DFT results

* Mg$_4$SnS$_3$Te$_2$ (R3m, No. 160): rev-vdW-DF2 theoretical band gap 0.50 eV
* FeCo3Si2 (C2/m), at 5 GPa: HSE (remark: doubtful) volume 10.7 Å³/atom
* HgI (mercurous iodide) (I4/mmm, No. 139), -3% biaxial strain in the (001) plane, other dimensions held: G0W0+BSE refractive index at 589 nm with excitons 3.391
* CuSnSb (P3m1, No. 156): GGA-PBEsol volume 22.1 Å³/atom
* CeCoGeH (P4/nmm, No. 129): r²SCAN volume 14.6 Å³/atom; vs experiment: volume = 15.78 Å³/atom (diffraction)
* ordered Ba$_{0.5}$Sr$_{0.5}$SO$_4$ (P$\bar{3}$m1, No. 164): r²SCAN shear modulus (Hill average) 21.60 GPa, Young's modulus (Hill average) 57.15 GPa, elastic constant C11 85.35 GPa, elastic constant C12 41.92 GPa, elastic constant C13 37.45 GPa
* MnPt$_9$Au$_2$ (P4/mmm, No. 123): vdW-DF-cx density of states within about 0.4 eV of the Fermi level 0.957 states/eV per atom, spin polarisation near the Fermi level 7.86 %, largest spin moment on one atom 3.772 μB
* Li2AgAsI6 (R-3): WC theoretical band gap 1.68 eV